When TlSr (Pm-3m) is calculated with PBE+SOC, the density of states N(E) averaged over approximately E_F ± 0.2 eV is 0.601 states/eV per atom and the mean Fermi velocity ⟨v_F⟩ is 7.114 10⁵ m/s.

We ran PET-OMat-S (machine-learned potential) on Mg6S5Te (P3m1) and found that its bulk elastic modulus is 50 GPa.

When IrMo2 (Fm-3m) is calculated with DFT (PBEsol), the ΔH_f is 0.61 eV per atom.

We ran optB88-vdW on NiNbSi4 (F222) (external pressure of 6 GPa) and found that its cell volume per atom is 13.7 Å3/atom.

When Sn2LaKO6 (P4/mmm) (under biaxial strain of -1.6% in the (100) plane) is calculated with DFT (PBEsol), the lattice constant c is 8.045 Å, the theoretical density is 6.484 g/cm^3, the mean nearest-neighbor separation is 2.164 Å, the d_min(La–first shell) is 2.651 Å, the first-shell La bond distance (max.) is 2.853 Å and the strain perpendicular to the (100) plane is 0.971 %.

When B3N2As (P3m1) (in the B3N2P lattice) is calculated with r2SCAN meta-GGA, the density of states N(E) averaged over approximately E_F ± 0.2 eV is 0.076 states/eV per atom.

We ran GFN1-xTB (tight binding) on a two-dimensional crystal of ordered WS1.5Se0.5 (under an in-plane biaxial strain of +3%) and found that its computed energy gap is 1.48 eV.

We ran MACE-MPA-0 (machine-learned potential) on PdAu4 (C2/m) (+1.5% biaxial strain in the (010) plane) and found that its cell volume per atom is 17.7 Å3/atom.

We ran PBE+D3(BJ) on ordered In0.125Ga0.875Se0.5S0.5 (Cm) and found that its directionally averaged hole effective mass (harmonic mean) is 0.305 m_e.

We ran DFT (PBEsol) on SrHfC3N6 (R3) (+2.25% shear strain between [0001] and [1-100]) and found that its E_strain is 0.583 meV/atom and its tangential stress is 0.516 GPa.

We ran HSE06 hybrid DFT on a sheet of GeSnSe4 (+2.4% biaxial strain in its plane) and found that its ionization potential (IP) is 6.44 eV.

When ordered Hf0.25Zr0.75O2 (Amm2) (uniaxial strain ∥ [010]: +1.5%) is calculated with DFT (PBE), the effective mass of electrons is 0.86 m_e.

When InSc5N6 (Cmmm) (under biaxial strain of -1% in the (100) plane) is calculated with AM05 (remark: doubtful: the gap is so narrow that the bands may be inverted), the directionally averaged hole effective mass (harmonic mean) is 0.331 m_e.

We ran DFT (PBEsol) on ordered Ta0.5Nb0.5P (Imm2) and found that its first-shell P bond distance (max.) is 2.523 Å.

When Chevrel-phase Mo6LiSe8 is calculated with DFT (PBE), the computed energy gap is 0.00 eV. When it is measured, the band gap is 0 eV (a metal, no gap).

We ran DFT-LDA on ordered Ge0.4Si0.6 (Imm2) and found that its cell volume per atom is 20.4 Å3/atom.

When MgNiH2 (P4/mmm) is calculated with DFT (PBEsol), the density of states N(E) averaged over approximately E_F ± 0.2 eV is 0.172 states/eV per atom and the mean Fermi velocity ⟨v_F⟩ is 7.904 10⁵ m/s.

We ran r2SCAN meta-GGA on ordered In0.2Al0.8Sb (R3m) and found that its cell volume per atom is 30.6 Å3/atom.

We ran AM05 on vacancy-ordered double perovskite Cs2MoCl6 (Fm-3m) and found that its density of states N(E) averaged over approximately E_F ± 0.2 eV is 0.754 states/eV per atom, its DOS spin polarization near E_F is 100 % and its highest spin magnetic moment among all atomic sites is 1.646 μ_B.

We ran DFT-LDA on NiFe3B2 (Fmm2) (+2.25% [001]/[100] shear strain) and found that its density of states N(E) averaged over approximately E_F ± 0.2 eV is 0.616 states/eV per atom, its DOS spin polarization near E_F is -15.57 % and its highest spin magnetic moment among all atomic sites is 2.178 μ_B.

When 3R-InCuO2 (under biaxial strain of -2% in the (0001) plane) is calculated with DFT (PBEsol), the E_strain is 6.991 meV/atom and the mean biaxial stress (tension positive) is -3.942 GPa.

When ordered Hf0.5Zr0.5GeO4 (I-4m2) is calculated with DFT (PBEsol), the directionally averaged hole effective mass (harmonic mean) is 2.363 m_e.

When a sheet of SrSnSe2Te is calculated with LDA (VWN), the density of states N(E) averaged over approximately E_F ± 0.2 eV is 0.962 states/eV per atom.

We ran DFT (PBEsol) on AsGa2AlP4 (P-4m2) and found that its DOS at E_F is 0.172 states/eV per atom.

We ran rev-vdW-DF2 on cubic Laves phase Zn2Hf and found that its cell volume per atom is 15.9 Å3/atom. Experimentally, it has a volume of 16.34 Å³/atom (diffraction).

We ran HSE06 hybrid DFT on ScAlSi2O7 (C2) (-1.5% biaxial strain in the (100) plane) and found that its computed minimum vertical band gap is 6.549 eV.

When ordered PbS0.75Se0.125Te0.125 (R-3m) (uniaxial strain ∥ [0001]: -0.5%) is calculated with SCAN, the cell volume per atom is 27.5 Å3/atom.

We ran MACE-MPA-0+D3(BJ) (machine-learned potential) on SnAl2O5 (Pnma) (remark: without LO-TO splitting) and found that its top zone-centre optical mode is 953 cm-1.

We ran DFT (PBEsol) on Ba2SrTi3O9 (Cmmm) and found that its effective mass of electrons is 0.56 m_e.

We ran DFT (PBE) on GeSi2N4 (Pm) (under biaxial strain of +1.2% in the (100) plane) and found that its cell volume per atom is 11.4 Å3/atom.

When ordered In0.5Ga0.5P0.25As0.75 (Pm) is calculated with DFT (PBEsol) (remark: without LO-TO splitting), the top zone-centre optical mode is 317 cm-1.

We ran PET-MAD-S 1.6 (machine-learned potential) on cubic WO3 (uniaxial strain ∥ [111]: -3%) and found that its E_strain is 6.876 meV/atom and its axial stress under uniaxial loading (tensile positive) is -5.238 GPa.